Computed values

formula & symmetry & case & theory & remark & result & measured \\
\hline
MgGeO$_{2}$(OH)$_{2}$ & Pm & - & r2SCAN & - & bulk modulus B 140 GPa & - \\
NaMg$_{3}$InTe$_{5}$ & P2$_{1}$ & - & r²SCAN+rVV10 & - & calculated min. direct gap 2.30 eV & - \\
Ba2ZnWO6 & Fm-3m & - & HSE06 & - & atomic volume 13.4 Å³ per atom & volume 13.37 Å³/atom (diffraction) \\
MgNiRhGa & F$\bar{4}$3m & - & r2SCAN & - & total magnetic moment per atom 0.00 μ_B/atom & - \\
NdSmMg$_{2}$Ag$_{4}$ & P4/mmm & - & PBE & 4f moments left out & total magnetic moment per atom 0.00 μ_B/atom & - \\
KYMn$_{2}$O$_{6}$ & P4/mmm & - & r2SCAN & - & formation energy per atom -2.46 eV/atom & - \\
NaTc$_{2}$Te$_{2}$I & Imm2 & - & r²SCAN+rVV10 & - & ρ$_{calc}$ 4.79 g cm⁻³; ΔE vs. competing phases 797 meV atom⁻¹; E$_{coh}$ per atom 3.33 eV/atom & - \\
SrNiO$_{2}$ & Fd$\bar{3}$m & - & r²SCAN+U & - & maximum on-site magnetic moment 1.71 Bohr magnetons; volume magnetization μ$_{0M}$ 0.47 T & - \\
chalcopyrite CuInSe2 & I-42d & - & a Pourbaix diagram (r²SCAN, with tabulated energies of ions and oxides) & - & max. dissolved or volatilized atom fraction (O and H not counted, pH 7, E = −0.7 to 0.7 V) 50 %; volume ratio of oxygen-containing solid products to the parent phase at its least stable potential between −0.7 and 0.7 V at pH 7 0.9; worst-case Pourbaix instability (pH = 7, E = −0.7 to 0.7 V) 0.48 eV/atom & - \\
CdAu₂Tb & Fm3̄m, cubic & - & r2SCAN & - & ρ$_{calc}$ 13.28 g cm⁻³; density of states at the Fermi level 0.509 per eV per atom & - \\
Pd2SeS3 & Cc & - & r²SCAN+rVV10 & - & atomic volume 20.6 Å³ per atom & - \\
double perovskite Sr$_{2}$AlNbO$_{6}$ & - & - & r2SCAN & - & atomic volume 11.8 Å³ per atom & - \\
LiBaSb & Pnma & start: r²SCAN & GW (G₀W₀@r²SCAN) & - & calculated band gap 1.38 eV & - \\
W$_{3}$Mo$_{2}$Te$_{6}$Cl$_{6}$ & Cm & - & r²SCAN+rVV10 & - & ρ$_{calc}$ 6.72 g cm⁻³; ΔE vs. competing phases 25 meV atom⁻¹; E$_{coh}$ per atom 4.17 eV/atom & - \\
Tl$_{2}$PbTe$_{2}$ & P$\bar{3}$m1 & - & r²SCAN+rVV10 & - & formation energy per atom -0.37 eV/atom & - \\
CsSr$_{2}$Cl$_{5}$ & P4/mmm & - & r²SCAN+rVV10 & - & formation energy per atom -2.62 eV/atom & - \\
Rb$_{2}$CuCoBr$_{6}$ & I4/mmm & - & r²SCAN+rVV10 & - & formation energy per atom -1.11 eV/atom & - \\
K2Cu2TiS4 & P42/mcm & - & PBE & - & ρ$_{calc}$ 3.13 g cm⁻³; ΔE vs. competing phases -69 meV atom⁻¹; E$_{coh}$ per atom 4.00 eV/atom & - \\
népouite (Ni$_{3}$Si$_{2}$O$_{5}$(OH)$_{4}$) & P31m & - & r²SCAN+U+rVV10 & the magnetic order is undecided & total magnetic moment per atom 0.33 μ_B/atom & - \\
Pr$_{5}$Si$_{3}$O$_{9}$N$_{3}$ & P6$_{3}$/m & - & r2SCAN & 4f moments left out & total magnetic moment per atom 0.00 μ_B/atom & - \\
MnBe$_{4}$Zn & F$\bar{4}$3m & - & r2SCAN & - & atomic volume 9.7 Å³ per atom & - \\
Sr2Br3 & R3 & - & HSEsol & - & formation energy per atom -2.03 eV/atom & - \\
Na$_{3}$NbO$_{4}$ & Pmn2$_{1}$ & - & r2SCAN & - & ρ$_{calc}$ 2.99 g cm⁻³; E$_{coh}$ per atom 5.02 eV/atom & Na3NbO4 (monoclinic, C2/m): density 3.84 g/cm³ \\
ScNiP & P$\bar{6}$m2 & - & r2SCAN & - & bulk modulus B 144 GPa & - \\